First-principles data

[PBEsol] PdAu (#156): atomic volume = 15.8 Å³/atom
[r2SCAN] In2YLaS6 (#31): atomic volume = 22.9 Å³/atom
[PBEsol] KBiO2 (C2/c), +2% biaxial strain in the (010) plane: atomic volume = 19.2 Å³/atom [observed: unstrained KBiO2 (C2/c): volume = 18.92 Å³/atom (diffraction)]
[r2SCAN+rVV10] In2Br4ICl (Cm): atomic volume = 31.7 Å³/atom